r²SCAN+rVV10 predicts that Ag1 Ca2 Cl6 K1 [R3] has a formation enthalpy of -2.25 eV/atom.
r²SCAN+D4 gives Cl2 Ge2 Se3 [Imm2] a formation enthalpy of -0.59 eV/atom.
r²SCAN gives F9 Ga1 Hg3 Sn2 [P-1] a formation enthalpy of -2.06 eV/atom.
r²SCAN+rVV10 predicts that Zr2CuSb3 [P-4m2] has a formation enthalpy of -0.55 eV/atom.
r²SCAN predicts that Co1 Ge1 Nb4 [P4/mcc] has a formation enthalpy of -0.27 eV/atom.
r²SCAN gives Ga1 Mg3 [I4/mmm] a formation enthalpy of -0.08 eV/atom.
r²SCAN gives H1 N1 Sc2 [R-3m] a formation enthalpy of -1.26 eV/atom.
r²SCAN gives H2 Pd2 Sr1 [P6/mmm] a formation enthalpy of -0.45 eV/atom.
r²SCAN predicts that Ge1 Li1 Tl1 [F-43m] has a formation enthalpy of -0.11 eV/atom.
r²SCAN gives Na1 Pd1 Te1 [F-43m] a formation enthalpy of -0.57 eV/atom.
In experiments on Cu4SnS4 (Pnma), the formation enthalpy is -327.7 kJ/mol, or -0.3774 eV/atom (298 K, EMF). r²SCAN+rVV10 predicts that Cu4SnS4 [I-42m] has a formation enthalpy of -0.15 eV/atom.
r²SCAN predicts that Mo1 Si1 Zr1 [Pnma] has a formation enthalpy of -0.76 eV/atom.
In experiments on Ca1 O6 V2 (C2/m), the formation enthalpy is -2329 kJ/mol (298 K, Kubaschewski's thermochemical tables). r²SCAN gives Ca1 O6 V2 [I4/mmm] a formation enthalpy of -2.68 eV/atom.
r²SCAN gives B2 La1 Rh3 [P6/mmm] a formation enthalpy of -0.72 eV/atom.
HSE predicts that Be1 H3 Na1 [Pnma] has a formation enthalpy of -0.22 eV/atom.
r²SCAN+rVV10 gives B1 O4 P1 [P2₁/c] a formation enthalpy of -2.47 eV/atom.
When Lu1 O4 P1 (I41/amd) is measured, the formation enthalpy is -1956 kJ/mol (powder, 298.15 K, oxide-melt solution calorimetry). r²SCAN predicts that Lu1 O4 P1 [Cmcm] has a formation enthalpy of -3.22 eV/atom.
r²SCAN predicts that Ni2Pd2Be3Al [P4/mmm] has a formation enthalpy of -0.55 eV/atom.
r²SCAN+rVV10 gives Ag2ZnSnS4 [I-4] a formation enthalpy of -0.48 eV/atom.
r²SCAN predicts that Al1 Cu2 Ru1 Si1 [Cmcm] has a formation enthalpy of -0.38 eV/atom.
r²SCAN gives Ca1 O4 Rb2 Si1 [I-4] a formation enthalpy of -2.66 eV/atom.
r²SCAN predicts that B12 O36 P4 Th4 [P-1] has a formation enthalpy of -2.85 eV/atom.
r²SCAN predicts that Cl1 Sc1 Si1 [P4/nmm] has a formation enthalpy of -1.38 eV/atom.
r²SCAN+rVV10 predicts that B4 Nd1 Os4 [P4₂/n] has a formation enthalpy of -0.42 eV/atom.
r²SCAN+rVV10 gives antiperovskite Sc3AlC [Pm-3m] a formation enthalpy of -0.70 eV/atom.
r²SCAN predicts that BeSiS [Pnma] has a formation enthalpy of -0.49 eV/atom.
r²SCAN+rVV10 gives Y₂C electride [R-3m] a formation enthalpy of -0.43 eV/atom.
r²SCAN gives Mg1 Nb2 O4 [C2/m] a formation enthalpy of -2.60 eV/atom.
r²SCAN+rVV10 gives Li1 Mo1 S2 [P-1] a formation enthalpy of -1.15 eV/atom.
r²SCAN+rVV10 predicts that Be4 K3 O18 P5 [P2₁2₁2] has a formation enthalpy of -2.66 eV/atom.
r²SCAN gives B2 Bi1 Ga1 O6 [C2] a formation enthalpy of -2.15 eV/atom.
GGA-PBE predicts that Be1 Ir1 Ti1 [P-62m] has a formation enthalpy of -0.78 eV/atom.